| Compound | Symmetry | Case | Functional | Remark | Result | experimental value |
|---|---|---|---|---|---|---|
| Sc4SbS2 | Cmcm | - | r2SCAN, with independent particles | - | k<sub>film</sub>(365 nm) 1.71; real part of the film's complex refractive index at 365 nm 2.40 | - |
| ferrous pseudobrookite (FeTi<sub>2</sub>O<sub>5</sub>) | - | - | r²SCAN | - | magnetic moment per atom 0.0 μB per atom | - |
| ZrSb | P213 | (100) surface | r²SCAN | - | workfunction 4.1 eV | - |
| NiTeO<sub>3</sub> | Pnma | - | r2SCAN+U | - | MFP above which phonons contribute half of κ<sub>L</sub> at 300 K from the Boltzmann transport equation with r²SCAN+U 27.8 nm; four-phonon contribution to the total scattering rate of heat-carrying phonons at 300 K (BTE, r2SCAN+U) 4.7 % | - |
| scheelite-type RbReO<sub>4</sub> | - | - | G0W0 with spin-orbit coupling | - | calculated E<sub>g</sub> 7.4 eV | - |
| MnPt5 | Cmmm | - | r²SCAN | - | bulk modulus K 239 GPa | - |
| Zr<sub>8</sub>O<sub>3</sub>N<sub>2</sub> | C2/m | - | r²SCAN | - | shear modulus 103 GPa; E-modulus 260 GPa | - |
| Cd2SnSiP4 | I-4 | - | G0W0 from r2SCAN (with r2SCAN's spin-orbit coupling added) | - | minimum vertical band gap from one-shot GW with spin-orbit coupling 1.97 eV; lowest direct bandgap relative to the fundamental bandgap (one-shot GW with spin-orbit interaction) 0.00 eV | - |
| iron niobium telluride (FeNbTe<sub>3</sub>) | P2<sub>1</sub>/m | - | r2SCAN+rVV10 | - | calculated density 6.59 g cm⁻³; decomposition energy (negative if stable) 6 meV/atom; cohesion energy 4.21 eV/atom | - |
| TbCu4Hg | F-43m | - | isotropic Eliashberg theory in r2SCAN | - | isotropic Eliashberg T<sub>c</sub> 0.0 K | - |
| Mg<sub>2</sub>SCl<sub>2</sub> | P-3m1 | - | r2SCAN+rVV10 | - | phonon mean-free-path at a normalised accumulated thermal conductivity of 0.5 at 300 K (Peierls–Boltzmann equation, r²SCAN) 20.1 nm; four-phonon contribution to the total scattering rate of heat-carrying phonons at 300 K (BTE, r2SCAN) 6.9 % | - |
| Zn<sub>2</sub>TeSe | P-4m2 | - | r²SCAN | - | bulk modulus K 57 GPa | - |
| La2PtSi2 | C2/m | - | r²SCAN | - | volume per atom 23 A^3/atom | - |
| LaCrTeO<sub>6</sub> | P-31c | - | Boltzmann equation in r2SCAN+U | without scattering by spins | ratio of maximum to minimum directional lattice thermal conductivity at 300 K from the Boltzmann transport equation with r2SCAN+U 1.37; lattice thermal conductivity along the least conductive direction at 300 K (BTE, r2SCAN+U) 6.27 W/m-K; mean phonon thermal conductivity κ<sub>ph</sub> at 300 K calculated using r2SCAN with a Hubbard U correction 7.80 W/m-K | - |
| indium gallium aluminum oxide (InGa<sub>2</sub>AlO<sub>6</sub>) | C2/c | - | HSEsol | - | calculated direct gap E<sub>g</sub>^dir 3.99 eV; calculated density 5.82 g cm⁻³; decomposition energy (negative if stable) 42 meV/atom | - |
| Mg2HgTe3 | Cc | wavelength: 355, thickness: 2000, diameter: 80, bias: 5, gap: HSE06, bands: semilocal, electron mobility: 380 | a photodiode's simulation (drift-diffusion from r2SCAN and HSE06, with an input set by hand) | with an input set by hand | photodiode 3 dB bandwidth 8.94 GHz; QE at 355 nm 100 %; η × f<sub>3dB</sub> 8.94 GHz; saturation photocurrent density 638.6 A/cm² | - |
| potassium neodymium palladium oxide (KNdPdO<sub>3</sub>) | C2/m | - | HSE06 | 4f moments left out | magnetic moment per atom 0.0 μB per atom | - |
| Mg-Au-Zn compound MgAuZn | Pnma | - | r²SCAN | - | calculated density 9.01 g cm⁻³; decomposition energy (negative if stable) -9 meV/atom; cohesion energy 2.62 eV/atom; DOS at the Fermi level 0.33 per eV per atom | - |
| palladium silver sulfide (Pd<sub>6</sub>Ag<sub>2</sub>S) | Fm-3m | - | r²SCAN | - | λ<sub>ep</sub>⟨(ħω)²⟩ in r²SCAN, including any correction for spin–orbit coupling 65 meV²; α²F-weighted log-average phonon energy from r2SCAN, including any correction for SOC 9.5 meV | - |
| arsenopyrite-type RuSbTe | P21/c | - | perturbation theory (r2SCAN) | - | clamped-ion permittivity ε<sub>∞</sub> used for AMSET transport calculations 18.4 | - |
| La3Cu4Ga4 | Immm | - | r²SCAN | - | ρ<sub>el</sub>-ph (T = 300 K, lowest-resistivity direction) 64.74 micro-ohm cm | - |
| lutetium gold sulfide (LuAuS<sub>2</sub>) | P6<sub>3</sub>/mmc | - | r²SCAN | - | phononic thermal conductivity κ<sub>ph</sub> parallel to the crystallographic a axis at 300 K from the BTE at the r2SCAN level 5.15 W/m-K; κ<sub>ph</sub>(300 K) parallel to b from the Peierls–Boltzmann equation at the r²SCAN level 5.15 W/m-K; lattice thermal conductivity along the c axis at 300 K (BTE, r2SCAN) 8.65 W/m-K; phonon mean-free-path at a normalised accumulated thermal conductivity of 0.5 at 300 K (Peierls–Boltzmann equation, r²SCAN) 54.3 nm; isotopically pure average lattice thermal conductivity at 300 K (r2SCAN, BTE) 6.35 W/m-K; four-phonon contribution to the total scattering rate of heat-carrying phonons at 300 K (BTE, r2SCAN) 14.5 % | - |
| TiV2O4 | Fd-3m | start: r²SCAN | G0W0 from r2SCAN | - | G0W0 quasiparticle band gap (r2SCAN starting point) 1.38 eV; minimum direct quasiparticle gap within a single spin channel (G_0W_0, r²SCAN starting point) 1.44 eV; exchange splitting of the conduction band minimum from G0W0 on top of r2SCAN 0.00 eV; valence band edge spin splitting (G0W0 on r2SCAN) 0.00 eV | - |
| Ag2GaBO4 | I-4 | - | HSE06 | - | calculated direct gap E<sub>g</sub>^dir 2.45 eV; calculated density 6.62 g cm⁻³; decomposition energy (negative if stable) 71 meV/atom | - |
| calcium sulfide (Ca<sub>4</sub>S<sub>3</sub>) | R-3m | (01-15) surface | r2SCAN+rVV10 | - | workfunction 2.5 eV | - |
| barium indium oxide (Ba<sub>3</sub>In<sub>2</sub>O<sub>6</sub>) | I4/mmm | - | r2SCANh | - | static ε<sub>r</sub> 21 | - |
| CsCu5S3 | Pmma | - | r²SCAN | - | volume per atom 19 A^3/atom | volume = 18.95 Å³/atom (diffraction) |
| Cu<sub>2</sub>InAlSe<sub>3</sub>S | P1 | - | ensemble Monte Carlo (on r2SCAN's valleys corrected by HSE06) | - | average electron velocity over the first 50 nm at 100 kV/cm 3.33 10⁷ cm/s; electron v<sub>d</sub> (100 kV/cm) 0.89 10⁷ cm/s | - |
| thallium copper vanadium oxide (TlCu<sub>5</sub>V<sub>3</sub>O<sub>13</sub>) | P-1 | - | r2SCAN+U | the magnetic order is undecided | maximum atomic magnetic moment μ<sub>max</sub> 0.72 μ_B; magnetization 0.00 T; lowest energy among non-FM spin configurations, referenced to FM -7 meV per magnetic atom | - |
| molybdenum ruthenium boride (Mo<sub>2</sub>RuB<sub>2</sub>) | Pnnm | - | r²SCAN | - | shear modulus 167 GPa; E-modulus 426 GPa | - |
| Ag2BeSnTe4 | I-42m | - | HSE06 | - | calculated E<sub>g</sub> 0.4 eV | - |
| Li3BaSn2 | C2/m | - | Eliashberg theory (on r2SCAN's linear response, with PBEsol's spin-orbit correction) | - | Sommerfeld coefficient γ (r2SCAN, SOC-corrected where applicable) 5.81 mJ/(mol K²); superconducting transition temperature from anisotropic Eliashberg theory in r2SCAN, including any correction for spin-orbit coupling 0.0 K; λ 0.37; r2SCAN superconducting transition temperature from isotropic Eliashberg theory including any spin-orbit correction 0.0 K; λ<sub>ep</sub>⟨(ħω)²⟩ in r²SCAN, including any correction for spin–orbit coupling 107 meV²; α²F-weighted log-average phonon energy from r2SCAN, including any correction for SOC 10.2 meV | - |